Formula & Symmetry & System & Functional & Remark & Result & measured \\
\hline
HgCuAgGeTe$_4$ & I$\bar{4}$, No. 82 & indium substituting for germanium, 1 in every 4 substituted & PET-OMat-S (machine-learned potential) & - & ΔE$_{sub}$ -0.59 eV & - \\
ordered In$_{0.625}$Ga$_{0.375}$As$_{0.375}$Sb$_{0.625}$ & Cm, No. 8 & silicon substituting for arsenic (site 1 of 3), 1 in every 6 substituted & HSE06 & - & theoretical energy gap between occupied and unoccupied states 0.000 eV & - \\
V$_2$Ba$_2$O$_7$ & C2/m, No. 12 & yttrium substituting for barium, doped with 16.7% yttrium & r2SCAN & - & theoretical maximum bandgap in the neighbourhood of the Fermi energy 3.515 eV; theoretical energy gap between occupied and unoccupied states 0.000 eV & undoped V2Ba2O7 (P-1): band gap 3.09 eV (powder, UV-visible absorption edge) \\
L12 Pt$_3$Ti & - & palladium substituting for titanium, 1 in every 8 substituted & PBEsol & - & ΔE$_{sub}$ 2.62 eV & - \\
ZnCd$_2$Se$_3$ & - & (110)-oriented slab, ~8 Å slab cut parallel to {21-30} of the hexagonal parent structure, with S occupying the outermost Se sites & vdW-DF2 & - & VBM depth below vacuum 6.14 eV & - \\
2H-AlAuO$_2$ & - & - & r2SCAN & - & electron band mass 0.57 mₑ & - \\
MgNi2Sb & Fm-3m & - & r2SCAN+rVV10 & - & mean atomic volume 14.1 Å^3/atom & volume 13.84 Å³/atom (diffraction) \\
TiCl$_2$ & - & atomically thin sheet & r2SCAN & - & CBM depth below vacuum 3.34 eV & - \\
AuSr$_2$ & I4/mcm, No. 140 & neutral interstitial nitrogen atom, 24-atom supercell & PBEsol & - & electronic density of states near the Fermi level (within about 0.4 eV) 0.661 states/eV per atom & - \\
Ga$_6$InAs$_3$Sb$_4$ & Imm2, No. 44 & neutral antimony vacancy (site 1 of 4), 28-atom supercell & r2SCAN & - & average displacement of first-nearest-neighbor atoms away from the defect site -0.503 Å; maximum host-atom displacement 1.749 Å & - \\
Ni$_6$Sc$_2$Si & - & (0001)-oriented slab, ~11 Å thick, indexed on the ordered crystal's axes & HSE06 & - & electronic density of states near the Fermi level (within about 0.2 eV) 0.209 states/eV per atom & - \\
Y$_2$CBr$_2$ & R$\bar{3}$m, No. 166 & atomically thin sheet, thickness of 3 layers & HSEsol+SOC & - & electron band mass 0.36 mₑ & - \\
ordered CsBr$_{0.6}$I$_{0.4}$ & C2/m, No. 12 & selenium substituting for iodine, 1 in every 6 substituted & optB86b-vdW & - & theoretical maximum bandgap in the neighbourhood of the Fermi energy 2.796 eV; theoretical energy gap between occupied and unoccupied states 0.188 eV & - \\
Y$_4$LaP$_5$ & Immm, No. 71 & - & r2SCAN & - & ΔE$_f$ -1.86 eV/atom & - \\
Ir$_5$Ru(100) & Cmmm, No. 65 & t$_{film}$ = 3.8 Å & PBEsol & - & electronic density of states near the Fermi level (within about 0.2 eV) 1.863 states/eV per atom & - \\
IrAsTe & P2$_1$3, No. 198 & - & SCAN0 & - & optical absorption threshold at 10 per micron 3.158 eV; reflectivity at 589 nm 35.56 %; index of refraction at 589 nm 3.954; extinction coefficient at 589 nm 0.000; index of refraction at 193 nm 2.416; extinction coefficient at 193 nm 3.252 & - \\
Ni2AuAgSn4 & C2/m & - & PET-OMat-S (machine-learned potential) & - & polycrystalline shear modulus in the Voigt-Reuss-Hill approximation 32.34 GPa; aggregate Young's modulus Y (VRH) 85.69 GPa; Voigt-Reuss-Hill Poisson ratio ν$_{VRH}$ 0.325; isotropic aggregate V$_P$ 3.683 km s⁻¹; transverse elastic wave velocity in the polycrystal 1.876 km s⁻¹; Debye temperature from elastic constants 229.6 K & - \\
SnTi$_2$In$_3$O$_6$ & C2/m, No. 12 & - & PBEsol & - & mixing enthalpy with respect to R$\bar{3}$m InSnO$_2$ and R$\bar{3}$m InTiO$_2$ -61.56 meV per atom; Voigt-Reuss-Hill Poisson ratio ν$_{VRH}$ 0.310; isotropic aggregate V$_P$ 5.679 km s⁻¹; transverse elastic wave velocity in the polycrystal 2.978 km s⁻¹; Debye temperature from elastic constants 406.3 K & - \\
AlAgS$_2$ & P3m1, No. 156 & sodium substituting for silver, doped with 25% sodium & TASK & - & theoretical maximum bandgap in the neighbourhood of the Fermi energy 3.148 eV; theoretical energy gap between occupied and unoccupied states 3.148 eV & undoped AlAgS2 (I-42d): band gap 3.19 eV (single crystal, 300 K, thermoreflectance) \\
In$_2$CuPd$_5$ & Pbam, No. 55 & platinum substituting for copper, 1 in every 4 substituted & HSE06 & - & electronic density of states near the Fermi level (within about 0.4 eV) 0.287 states/eV per atom & - \\
In$_3$Zn$_3$Sc$_2$ & Pmmm, No. 47 & - & r2SCAN & - & electronic density of states near the Fermi level (within about 0.4 eV) 0.439 states/eV per atom & - \\
AgNiPt$_4$(110) & P4/mmm, No. 123 & t$_{film}$ = 7.8 Å & HSE03 & doubtful & work function Φ 5.15 eV & - \\
Mg4Au3Cu & R-3m & Pt substituting for Au (14-fold site), 1 in 12 & r2SCAN & - & length of lattice vector a 4.559 Å; c-axis length 22.43 Å; mean distance between the dopant and its 14 nearest neighbours 2.948 Å; change in average atomic volume -0.810 % & - \\
GaPd$_2$Ca$_2$(010) & C2/c, No. 15 & t$_{film}$ = 8.5 Å & PBEsol & - & work function Φ 3.30 eV & - \\